Compound  Space group  System  Method  Remark  Computed band gap [eV]  measured
orthorhombic ErBiW2O9  Pnma, #62  single point on the r2SCAN geometry  G0W0 from PBE  4f levels left out  4.5  -
M'-YTaO4  -  single point on the r2SCAN geometry  evGW0  -  6.6  optical gap = 5.1 eV (at an unstated temperature, from absorption and luminescence, on a powder)